Q: What does GGA-PBE give for orthorhombic MgRu6As2P2 (Amm2) (-1% biaxial strain in the (001) plane)?
A: The cell parameter a is 3.599 Å, the b lattice parameter is 6.991 Å, the lattice constant c is 12.58 Å, the density is 8.838 g/cc, the average nearest-neighbor distance ⟨dNN⟩ is 2.435 Å and the minimum distance from Mg to its nearest neighbors is 2.837 Å.

Task: estimate the GGA-PBEsol result for tetragonal Pb2FeNbO6 (lead iron niobium oxide) (P4/mmm) (+0.8% uniaxial strain along [001]).
Answer: cell parameter a 3.945 Å, lattice constant c 7.983 Å, density 8.811 g/cc, average nearest-neighbor distance ⟨dNN⟩ 2.106 Å, minimum distance from O to its nearest neighbors 1.972 Å and longest O–neighbour distance in the first coordination sphere 2.013 Å
Experimentally, unstrained PbNb0.5Fe0.5O3 (alloy, rhombohedral perovskite, R3m) has a density of 8.47 g/cm³ (ceramic, 298 K, X-ray density, X-ray diffraction).

Q: What does GGA-PBEsol give for Ba2MgCl4I2 (I4/mmm) (at 2 GPa)?
A: The cell parameter a is 7.678 Å, the lattice constant c is 10.25 Å, the density is 3.819 g/cc, the average nearest-neighbor distance ⟨dNN⟩ is 2.631 Å, the minimum distance from Mg to its nearest neighbors is 2.335 Å and the longest Mg–neighbour distance in the first coordination sphere is 2.335 Å.

Task: estimate the GGA-PBEsol result for monoclinic Si4GeCSn2 (Pm).
Answer: cell parameter a 6.727 Å, b lattice parameter 3.874 Å, lattice constant c 6.775 Å, density 4.331 g/cc, average nearest-neighbor distance ⟨dNN⟩ 2.203 Å and cell angle beta (conventional cell) 109.4 degrees

Q: What does GGA-PBE give for tetragonal La-Fe-Sn compound LaFe4Sn2 (P42/mnm)?
A: The cell parameter a is 8.022 Å and the lattice constant c is 4.058 Å.

Q: What does PBE+U give for tetragonal Li2LaV2O7 (lithium lanthanum vanadium oxide) (I4/mmm)?
A: The cell parameter a is 3.855 Å and the lattice constant c is 17.57 Å.

Task: estimate the GGA-PBEsol result for thortveitite-type In2Si2O7 (+1% biaxial strain in the (001) plane).
Answer: cell parameter a 6.700 Å, b lattice parameter 8.745 Å, lattice constant c 4.687 Å, density 4.938 g/cc, average nearest-neighbor distance ⟨dNN⟩ 1.727 Å and minimum distance from Si to its nearest neighbors 1.623 Å
Measurements on In2Si2O7 (C2/m) find a = 6.626, b = 8.604, c = 4.707 Å (single crystal, 300 K, single-crystal X-ray diffraction, on the paper's own axes). Measurements on unstrained In2Si2O7 (C2/m) find a density of 5112 kg/m³.

Task: estimate the GGA-PBE result for a two-dimensional crystal of MoSSe.
Answer: cell parameter a 3.251 Å, average nearest-neighbor distance ⟨dNN⟩ 2.459 Å and vertical distance between the top and bottom atoms 3.234 Å